Simulation summary

| crystal | space group | functional | volume per atom [Å³ per atom] | observed |
|---|---|---|---|---|
| lithium iodide | Fm3̄m, #225 | MS-PBEl | 27.9 | volume = 27.00 Å³/atom (diffraction) |